PBE0 gives NaLi3Cl4 [Pm-3m] an average volume per atom of 18.4 Å3/atom.

DFT-r2SCAN gives Ba5Pb3 [I4/mcm] an average volume per atom of 45.4 Å3/atom.

DFT-PBE predicts that Sr2MgUO6 [I4/m] has an average volume per atom of 14.1 Å3/atom.

DFT-r2SCAN predicts that LuMn2 [Cmcm] has an average volume per atom of 18.3 Å3/atom.

DFT-r2SCAN gives Gd4Fe9Co5 [R-3m] an average volume per atom of 15.3 Å3/atom.

r2SCAN0 predicts that KPF6 [R-3m] has an average volume per atom of 12.9 Å3/atom. Experiment gives KPF6 (Pa-3) a volume of 14.32 Å³/atom (diffraction).

DFT-PBE predicts that Ca6YPt3 [P63mc] has an average volume per atom of 29.0 Å3/atom.

DFT-PBE gives K2FeCl6 [Fm-3m] an average volume per atom of 26.7 Å3/atom.

DFT-r2SCAN predicts that ZrPdAl [P-62c] has an average volume per atom of 17.7 Å3/atom.

DFT-PBE predicts that Cs4Pd2Sn9 [P4] has an average volume per atom of 41.2 Å3/atom.

r2SCAN+U gives CsCrVF5 [Imma] an average volume per atom of 16.4 Å3/atom.

DFT-r2SCAN predicts that Mo2NiB2 [P4/mbm] has an average volume per atom of 10.3 Å3/atom. When Mo2NiB2 (Immm) is measured, the volume is 10.23 Å³/atom (diffraction).

r2SCAN+U predicts that RbMnFeF6 [F-43m] has an average volume per atom of 14.9 Å3/atom.

r2SCAN+U gives Cs5Co2O6(O2) [C2/m] an average volume per atom of 23.0 Å3/atom.

vdW-DF3-opt2 predicts that Y3ScO4Br4 [Amm2] has an average volume per atom of 19.5 Å3/atom.

r2SCAN+rVV10 gives ZnGeP2 [P-4m2] an average volume per atom of 19.7 Å3/atom. As measured, ZnGeP2 (I-42d) has a volume of 20.05 Å³/atom (diffraction).

DFT-PBE predicts that Mn2Fe7Pt3Si8 [P4/mmm] has an average volume per atom of 11.9 Å3/atom.

DFT-r2SCAN gives NbVNi2Pt2 [P4/mmm] (spin-unpolarized) an average volume per atom of 13.8 Å3/atom.

DFT-PBE predicts that rocksalt-derived Mg2NbN3 [C2/m] has an average volume per atom of 10.6 Å3/atom.

DFT-PBE gives LiFe2O2N [Cmc21] an average volume per atom of 11.4 Å3/atom.

DFT-PBE gives LiAlSn [P63mc] an average volume per atom of 22.0 Å3/atom.

DFT-r2SCAN gives Zr3Cd [P63/mmc] an average volume per atom of 22.3 Å3/atom.

DFT-r2SCAN predicts that BaCaSiO4 [P3] has an average volume per atom of 14.6 Å3/atom. Measurements on BaCaSiO4 (P63mc) find a volume of 13.17 Å³/atom (diffraction).

r2SCANh predicts that LiAlS2 [R-3m] has an average volume per atom of 15.8 Å3/atom.